Calculated properties

formula & space group & expt. & theory & static ε$_r$ \\
\hline
BaLa2ZnO5 & I4/mcm & static permittivity = 20.3 (polycrystal, microwave dielectric measurement) & HSE06 & 33.7 \\
triclinic Sn$_3$WO$_6$ & P1 & - & r2SCAN & 30.4 \\
monoclinic SrGa$_4$O$_7$ & C2/c & - & r2SCAN0 & 8.7 \\
orthorhombic KHgP$_3$O$_9$ & P2$_1$2$_1$2$_1$ & - & r2SCANh & 6.3 \\
orthorhombic Li$_2$GeTe$_3$ & Cmc2$_1$ & - & HSEsol & 8.4 \\
hexagonal dysprosium indate & - & - & r2SCAN+rVV10 & 12.5 \\
rhombohedral Y$_3$VO$_6$ & R-3 & - & r2SCAN+U, with HSE06's ε∞ & 12.3 \\
monoclinic TiV$_3$O$_9$ & Cc & - & r2SCAN+U, with HSE06's ε∞ & 27.7 \\
Li7W5O16 & P1 & - & r2SCAN+U+rVV10, with HSE06's ε∞ & 20.8 \\
orthorhombic LaLuO$_3$ (lanthanum lutetium oxide) & Pnma & static permittivity = 22 (perovskite, single crystal) & HSEsol & 30.5 \\
monoclinic ZrSi$_2$O$_6$ & C2/c & - & r2SCAN & 7.4 \\
phenakite-type dilithium molybdate & - & static permittivity = 5.5 (ceramic, microwave frequency) & r2SCAN & 5.3 \\
tetragonal NbO(PO$_4$) (niobyl phosphate) & P4/n & - & r2SCAN & 11.1 \\
zircon-type lutetium orthovanadate & - & - & r2SCANh & 11.3 \\
monoclinic Ba$_3$IrO$_6$ & C2/m & - & r2SCAN, with HSE06's ε∞ & 20.4 \\
tetragonal La$_2$ReO$_5$ & I4/m & - & HSE06 & 20.1 \\